Calculated properties

ZrNbN2 (P-3m1); PBEsol; average volume per atom: 11.4 A^3/atom
BaPbSn2Se6 (P4/mmm); PET-OMat-S (machine-learned potential); average volume per atom: 30.2 A^3/atom
cubic perovskite magnesium titanate, pressure: 8 GPa; PET-OMAD-S (machine-learned potential); average volume per atom: 10.6 A^3/atom; vs experiment: MgTiO3 (R-3) at ambient pressure: volume 10.25 Å³/atom (diffraction)
ordered Ge2.5Si0.5N4 (R-3m), [1-100] axis strained uniaxially by -2.4%; r2SCAN; average volume per atom: 9.5 A^3/atom
LiAsI4 (C2/m); r2SCAN+D3(BJ); average volume per atom: 33.4 A^3/atom
copper indium telluride (C2/m), (100) biaxial strain, ε = -0.5%; MACE-MPA-0 (machine-learned potential); average volume per atom: 25.3 A^3/atom; vs experiment: unstrained CuInTe2 (I-42d): volume 29.33 Å³/atom (diffraction)
Be4TeS7 (F-43m); PBE+D3(BJ); average volume per atom: 19.5 A^3/atom
Hf2ZrNbO8 (Pmm2), [001] axis strained uniaxially by +1.2%; PBEsol; average volume per atom: 10.8 A^3/atom
ordered Sn0.5Si0.5 (Pmma), (010) biaxial strain, ε = -3%; PBEsol; average volume per atom: 25.9 A^3/atom
In3Se2S (Cm), (100) biaxial strain, ε = +2%; PET-OMAD-S+D3(BJ) (machine-learned potential); average volume per atom: 27.1 A^3/atom
HgZn2Se3 (Immm); PBEsol; average volume per atom: 19.9 A^3/atom
Mg3B2O6 (Pnnm); PET-OMat-S (machine-learned potential); average volume per atom: 9.6 A^3/atom; vs experiment: volume 9.29 Å³/atom (diffraction)
aluminum antimonide (F-43m); r2SCAN; average volume per atom: 29.6 A^3/atom; vs experiment: volume 28.86 Å³/atom (diffraction)
Co3NiSi8 (Cmmm), pressure: 15 GPa; PBEsol; average volume per atom: 11.7 A^3/atom
Sr3HfTi2O9 (P-3m1), (0001) biaxial strain, ε = +3%; PBEsol; average volume per atom: 12.9 A^3/atom
rutile hafnia (P42/mnm), (001) biaxial strain, ε = +0.8%; LDA; average volume per atom: 12.3 A^3/atom; vs experiment: unstrained HfO2 (P21/c): volume 11.53 Å³/atom (diffraction)